{"compound": "orthorhombic TiRhCu₂Ni₂", "space_group": "Imm2", "system": "(1+1) SL", "method": "r2SCAN", "volume [Å³ per atom]": 12}
{"compound": "La2SeSF2", "space_group": "P4mm", "system": "1 + 1 superlattice", "method": "r2SCAN", "volume [Å³ per atom]": 20}
{"compound": "orthorhombic MoWCr₄", "space_group": "Pmma", "system": "(2+2) SL", "method": "PBEsol", "volume [Å³ per atom]": 13}
{"compound": "Rb2Pt3S4", "space_group": "Fmmm", "expt.": "volume 25.59 Å³/atom (diffraction)", "method": "r2SCAN", "volume [Å³ per atom]": 25}
{"compound": "cubic Fe₃Ge", "space_group": "Pm3̄n", "expt.": "Fe3Ge (P63/mmc): volume 12.21 Å³/atom (diffraction)", "method": "HSE06", "volume [Å³ per atom]": 13}
{"compound": "Ti3Al", "space_group": "Pmmn", "expt.": "Ti3Al (P63/mmc): volume 16.72 Å³/atom (300 K, diffraction)", "method": "r2SCAN", "volume [Å³ per atom]": 17}
{"compound": "cubic Ti₃Ni", "space_group": "Pm3̄n", "method": "r2SCAN", "volume [Å³ per atom]": 15}
{"compound": "monoclinic SnGeS₂", "space_group": "P2₁/c", "system": "(2+2) SL", "method": "r²SCAN+rVV10", "volume [Å³ per atom]": 23}
{"compound": "Nb2AlGa", "space_group": "P2/c", "system": "2 + 2 superlattice", "method": "PBEsol", "volume [Å³ per atom]": 16}
{"compound": "B31 rhodium monosilicide", "expt.": "RhSi (P21/c): volume 13.04 Å³/atom (diffraction)", "method": "PBEsol", "volume [Å³ per atom]": 13}
{"compound": "orthorhombic Nb₅Mn", "space_group": "Cmmm", "method": "PBEsol", "volume [Å³ per atom]": 16}
{"compound": "monoclinic Sr₂Ca₄SeTe₅", "space_group": "C2/m", "method": "PET-OMAD-S+D3(BJ) (machine-learned potential)", "volume [Å³ per atom]": 30}
{"compound": "trigonal AuAlS₂", "space_group": "P3m1", "method": "PBEsol", "volume [Å³ per atom]": 18}
{"compound": "trigonal VSeS", "space_group": "P3m1", "system": "(3+3) SL", "method": "rev-vdW-DF2", "volume [Å³ per atom]": 18}
{"compound": "tetragonal Zr₄CN₂", "space_group": "I4̄m2", "method": "r2SCAN", "volume [Å³ per atom]": 14}
{"compound": "tetragonal CoNiGa₂", "space_group": "P4/mmm", "system": "(2+2) SL", "method": "CHGNet 0.3.0 (machine-learned potential)", "volume [Å³ per atom]": 12}
{"compound": "trigonal SnPbTe₂", "space_group": "P3̄m1", "system": "(3+3) SL", "method": "PBEsol", "volume [Å³ per atom]": 33}
{"compound": "TaMoN", "space_group": "P4/nmm", "expt.": "volume 12.34 Å³/atom (diffraction)", "method": "PBEsol", "volume [Å³ per atom]": 12}
{"compound": "K2ZnCdF6", "space_group": "P4/mmm", "system": "1 + 1 superlattice", "method": "PBEsol", "volume [Å³ per atom]": 15}
{"compound": "Cr3Ge", "space_group": "Pm-3n", "method": "SevenNet-0 (machine-learned potential)", "volume [Å³ per atom]": 12}
{"compound": "orthorhombic YNiPtB₂C", "space_group": "Cmmm", "system": "(2+2) SL", "method": "r2SCAN", "volume [Å³ per atom]": 12}
{"compound": "tetragonal Y₃CdN", "space_group": "P4/mmm", "method": "PET-OMat-S (machine-learned potential)", "volume [Å³ per atom]": 22}
{"compound": "tetragonal SrMg₂SnGe", "space_group": "I4mm", "system": "(1+1) SL", "method": "PET-OMat-S (machine-learned potential)", "volume [Å³ per atom]": 26}
{"compound": "tetragonal Ba₂ZrTiO₆", "space_group": "P4mm", "system": "(2+2) SL", "method": "MS-PBEl", "volume [Å³ per atom]": 14}
{"compound": "monoclinic SrCaIr₂O₆", "space_group": "C2/m", "system": "(2+2) SL", "method": "r2SCAN", "volume [Å³ per atom]": 12}
{"compound": "monoclinic ZrSnS₂Se₂", "space_group": "Cm", "method": "r²SCAN+D3(BJ)", "volume [Å³ per atom]": 25}
{"compound": "tetragonal Sc₄Au₂TlCd", "space_group": "P4/mmm", "system": "(1+1) SL", "method": "r2SCAN", "volume [Å³ per atom]": 21}
{"compound": "hexagonal Pd₂S", "space_group": "P6₃/mmc", "method": "r2SCAN", "volume [Å³ per atom]": 16}
{"compound": "tetragonal Zr₃Ru₂Ir", "space_group": "P4/mmm", "method": "SevenNet-0 (machine-learned potential)", "volume [Å³ per atom]": 18}
{"compound": "HfZrAg2Sn4", "space_group": "P4mm", "method": "r2SCAN", "volume [Å³ per atom]": 21}
{"compound": "trigonal AgPtB", "space_group": "P3̄m1", "system": "(4+4) SL", "method": "PET-OMat-S (machine-learned potential)", "volume [Å³ per atom]": 14}
{"compound": "tetragonal Sc₆In₂CN", "space_group": "P4/mmm", "system": "(1+1) SL", "method": "PBEsol", "volume [Å³ per atom]": 18}